Simulation summary

| Formula | Space group | Theory | Result | observed |
|---|---|---|---|---|
| ordered Ta0.5Nb0.5 | Pm-3m | PBEsol | electron-phonon coupling constant λ 1.093; electrons' mean free path at 300 K 3.207 nm | NbTa (alloy, Im-3m): electron–phonon coupling constant = 0.78 (by McMillan's formula, from measured Tc and Debye temperature) |
| TiWN | P3m1 | PBEsol | elastic Debye temperature 516.3 K | - |